DFT results

LaVO3 (lanthanum vanadium trioxide) (R-3c)
functional: MACE-MPA-0 (machine-learned potential)
volume: 12.5 A^3/atom
measured: LaVO3 (Pnma): volume 12.08 Å³/atom (diffraction)

La3 O6 Y1 (Pm), -1.5% (001) biaxial strain
functional: DFT-r2SCAN
volume: 15.5 A^3/atom

ordered TaGe0.5Sn0.5 (P-6m2)
functional: PET-MAD-S 1.6 (machine-learned potential)
volume: 27.3 A^3/atom

ordered Sn0.5Ge0.5Se0.5Te0.5 (Pmm2), +1.5% (001) biaxial strain
functional: DFT (LDA)
volume: 27.4 A^3/atom

Co2 Pd1 Pt1 (Pmmm), -1.5% (001) biaxial strain
functional: EAM (force field)
volume: 12.8 A^3/atom

Ir1 Ni4 Pt3 Si8 (Pm)
functional: SevenNet-0 (machine-learned potential)
volume: 13.8 A^3/atom

ordered WSe0.75Te1.25 (Pm)
functional: r2SCAN+D3(BJ)
volume: 24.1 A^3/atom

MgCr2O4 (magnesium chromite) (Cmc21)
functional: rigid-ion Morse (force field)
volume: 9.5 A^3/atom
measured: MgCr2O4 (Fd-3m): volume 10.33 Å³/atom (diffraction)